Simulation summary

[DFT (r2SCAN)] IrNi2Fe [P4/mmm]: electric field gradient V_zz at Ir = -2.79 ×10²¹ V/m², EFG asymmetry (Ir) = 0.00, magnitude of the Ir quadrupole coupling constant = 55.1 MHz, highest-frequency Ir NQR line = 27.6 MHz
[r²SCAN + SOC] PtNiCo2N [P4/mmm]: Co orbital moment for magnetization along the c axis = 0.035 Bohr magnetons, Ni orbital moment for magnetization along the c axis = 0.011 Bohr magnetons, Pt orbital moment for magnetization along the c axis = 0.117 Bohr magnetons, orbital magnetic moment of cobalt with spins along [110] = 0.042 Bohr magnetons
[HSE06 + SOC] Al2Se5 [C2/m]: intrinsic electron or hole concentration at 900 K = 5.5e+14 cm⁻³
[DFT (r2SCAN)] BiAu6AgBa2 [C2/m]: EFG asymmetry (Ba) = 0.19
[HSE06 + SOC] Pb2O3 [Cmcm]: conductivity-to-relaxation-time ratio (undoped, a direction, 900 K) = 8.9e-05 ×10¹⁸ per Ω m s, σ_bb/τ at zero doping and T = 900 K = 9.1e-05 ×10¹⁸ per Ω m s, intrinsic σ/τ along c at 900 K = 8.1e-05 ×10¹⁸ per Ω m s
[DFT (r2SCAN)] CuPtNiHf [I-4m2]: electric field gradient V_zz at Hf = -6.39 ×10²¹ V/m², magnitude of the Hf quadrupole coupling constant = 521 MHz, highest-frequency Hf NQR line = 112 MHz
[r²SCAN shifted to the HSE06 gap] Ru2Li6O7 [P-1]: optical absorption coefficient for vertical transitions at a wavelength of 589 nm = 35 per μm
[r²SCAN+rVV10] Cmcm ZrSi2(010) on I-42d ZnGeAs2(100): interface dipole (ID) = -0.44 eV
[DFT (r2SCAN)] CdSm2Ge2 [P4/mbm]: E_hull = 0.0 meV per atom
[DFT (r2SCAN)] CuCo4Hf [F-43m]: universal anisotropy factor A_U = 0.23
[r²SCAN+rVV10] Bi(0001) deposited on LiCl(110): interfacial distance = 3.06 Å
[hybrid DFT (HSE06)] amorphous TiO2, Ni on Ti's site (remark: this method failed its lab check; a learned potential made the glass; the carrier often lies away from the defect): std. dev. of the -2/-3 charge transition level (above VBM, over sites) = 0.08 eV
[DFT (r2SCAN)] AuHoGe [P63mc], Mössbauer hyperfine parameters of 197Au: quadrupole splitting (QS) at the Au site = 1.69 mm/s, electric field gradient V_zz at Au = 15.9 ×10²¹ V/m², EFG asymmetry (Au) = 0.00
[DFT (r2SCAN)] sodium disilicate [Pbcn], for T = 300 K: frequency at which the normalised accumulated lattice thermal conductivity for 100 nm crystallites reaches 50% = 89 cm-1
[DFT (r2SCAN)] GaZnMn2 [Pmmn]: manganese 3d occupation number per atom = 5.7, E_F-referenced center of mass of the occupied Mn 3d partial DOS = -2.92 eV, zinc 3d occupation number per atom = 9.9, E_F-referenced center of mass of the occupied Zn 3d partial DOS = -7.68 eV, gallium 4s occupation number per atom = 1.4, E_F-referenced center of mass of the occupied Ga 4s partial DOS = -7.23 eV
[DFT (r2SCAN)] Pd2Ti2Hf [I4/mmm]: universal anisotropy factor A_U = 0.52
[DFT (r2SCAN)] Ir3Nb2Ta [P4/mmm]: highest-frequency Nb NQR line = 1.00 MHz
[DFT (r2SCAN)] AuSc4AsSe2 [P2/m]: electric field gradient V_zz at Au = -17.4 ×10²¹ V/m², EFG asymmetry (Au) = 0.85, magnitude of the Au quadrupole coupling constant = 230 MHz, highest-frequency Au NQR line = 128 MHz
[r²SCAN with HSE06 band edges] indium gallium zinc oxide [R3m], niobium substituting for zinc (remark: further charges may be stable): triple donor level (+3/+2) below E_c = 0.43 eV
[BLYP] LiI [Fm-3m] (remark: negative for an imaginary frequency, though too near zero to be told from a real one; without LO-TO splitting): highest-frequency Γ mode without LO–TO splitting = -29 cm-1 [measured: LiI (Fm-3m): highest zone-centre phonon = 144 cm⁻¹ (film, far-infrared transmission)]
[r²SCAN + SOC] CrS2IO8 [C2/m]: μ_orb of Cr (spins ∥ [0.37 −0.03 1]) = -0.030 Bohr magnetons, μ_orb of Cr (spins ∥ [1 −0.53 −0.16]) = -0.028 Bohr magnetons
[DFT (r2SCAN)] PtY2Ge2 [P4/mbm]: electric field gradient V_zz at Pt = -15.2 ×10²¹ V/m², EFG asymmetry (Pt) = 0.00
[r²SCAN shifted to the HSE06 gap] Ag6BaF12 [R-3m]: real refractive index (589 nm) = 1.08
[hybrid DFT (HSE06)] Be2SnSiAs4 [I-4], Sn vacancy: double donor level (+2/+1) above E_v = 0.02 eV, double donor level (+2/+1) below E_c = 1.30 eV, transition level (0/−2) above E_v = 1.20 eV, transition level (0/−2) below E_c = 0.11 eV
[r²SCAN shifted to the HSE06 gap] double perovskite RhZnLa2O6: optical absorption coefficient for vertical transitions at a wavelength of 589 nm = 11 per μm
[DFT (r2SCAN)] Zn4P6N12Te [I-43m], for T = 600 K: polycrystalline lattice thermal conductivity (100 nm grain size) = 4.4 W m⁻¹ K⁻¹
[DFT (r2SCAN)] W5V6Ti [Immm]: Young's modulus = 169 GPa, universal anisotropy factor A_U = 0.65
[DFT (r2SCAN)] Mn2Pd8Pt [C2/m]: electric field gradient V_zz at Pt = -5.07 ×10²¹ V/m², EFG asymmetry (Pt) = 0.28
[HSE06 + SOC] SnAgAsTe3 [P21/m]: thermoelectric power of the undoped crystal at 600 K = -102 μV/K, thermoelectric power of the undoped crystal at 900 K = -102 μV/K
[r²SCAN+rVV10] Sb(0001) deposited on SrO-ended SrTiO3(001) (remark: this method failed a lab check: a work of adhesion's change between two substrates): equilibrium wetting angle θ_eq = 86 degrees
[r²SCAN with HSE06 band edges] HgMg3O4 [Cmmm], lithium substituting for mercury, in equilibrium with the host's decomposition products (remark: further charges may be stable; Its formation energy is below zero at every Fermi level, so either the crystal takes up this defect in bulk, or a competing phase that would limit it isn't listed): defect formation energy at mid-gap = -0.63 eV
[DFT (r2SCAN)] aluminum niobate [I41md], for T = 300 K: κ_L = 4.0 W m⁻¹ K⁻¹, isotopically pure lattice thermal conductivity = 4.0 W m⁻¹ K⁻¹, polycrystalline lattice thermal conductivity (100 nm grain size) = 3.6 W m⁻¹ K⁻¹, thermal diffusivity of the lattice = 1.4 mm²/s, anharmonic phonon linewidth as a percentage of phonon frequency (weighted by heat capacity) = 5.8 [measured: AlNbO4 (C2/m): thermal conductivity = 2 W/(m K) (polycrystal, 90.6% dense, 298 K, laser flash with DSC heat capacity)]